{"formula": "emplectite (CuBiS2)", "case": "+3.6% equibiaxial strain in (001)", "xc": "RPBE", "volume [Å³ per atom]": 25, "experiment": "unstrained CuBiS2 (Pnma): volume 21.81 Å³/atom (diffraction)"}
{"formula": "Cu2Co2N", "sg": "P4/mmm, tetragonal", "xc": "PET-OMat-S (machine-learned potential)", "volume [Å³ per atom]": 11}
{"formula": "TaSiC2", "sg": "P63mc", "xc": "MACE-MPA-0 (machine-learned potential)", "volume [Å³ per atom]": 12}
{"formula": "delafossite CuScO2", "sg": "R-3m, rhombohedral", "xc": "SevenNet-0 (machine-learned potential)", "volume [Å³ per atom]": 13, "experiment": "volume 12.75 Å³/atom (diffraction)"}